First-principles data

When titanium tantalum silicide (TiTaSi4) [Amm2, #38] is calculated with PET-OMAD-S (machine-learned potential), the V/N is 14 Å^3/atom.
We ran PET-OMat-S (machine-learned potential) on ordered W0.25Mo0.75 [R-3m, #166] and found that its V/N is 16 Å^3/atom.
When ordered In0.2Ga0.4Al0.4P [Pm, #6] is calculated with MACE-MPA-0+D3(BJ) (machine-learned potential), the V/N is 21 Å^3/atom.
We ran PET-OMat-S (machine-learned potential) on W2MoGeSi5 [Cm, #8] and found that its V/N is 14 Å^3/atom.
We ran PBEsol+D3(BJ) on Zn2PCl [P3m1] and found that its V/N is 21 Å^3/atom.
We ran PET-OMat-S (machine-learned potential) on cadmium nickel oxide (CdNiO2) [P3m1, #156] and found that its V/N is 14 Å^3/atom.
When wurtzite AlP is calculated with GFN1-xTB (tight binding), the V/N is 22 Å^3/atom.
We ran PBE on SnGeSb4Te8 [P2/m] and found that its V/N is 31 Å^3/atom.
We ran PBEsol on ordered In0.8Al0.2P0.6Sb0.4 [R3m, #160] and found that its V/N is 28 Å^3/atom.
When Heusler TiFe2Sn [Fm-3m] is calculated with PBEsol, the V/N is 13 Å^3/atom. When it is measured, the volume is 13.96 Å³/atom (diffraction).
We ran LDA on GeBiSbTe4 [R3m, #160] and found that its V/N is 30 Å^3/atom.
When ordered Pt3Li3ZnSn0.5Ge0.5 [Fmm2, #42] is calculated with LDA, the V/N is 14 Å^3/atom.
When face-centered cubic Ti is calculated with r2SCAN, the V/N is 17 Å^3/atom. In the lab, Ti (P63/mmc) shows a volume of 17.64 Å³/atom (diffraction).
We ran PET-MAD-S 1.6 (machine-learned potential) on SnSi5Ge3C3 [Pm, #6] and found that its V/N is 16 Å^3/atom.
When half-Heusler LuNiSb is calculated with r2SCAN+rVV10, the V/N is 20 Å^3/atom. As measured, it has a volume of 20.04 Å³/atom (diffraction).
We ran PBEsol on cesium cadmium arsenide (CsCd4As3) [R-3m, #166] and found that its V/N is 27 Å^3/atom. Experimentally, CsCd4As3 (P4/mmm) has a volume of 27.29 Å³/atom (200 K, diffraction).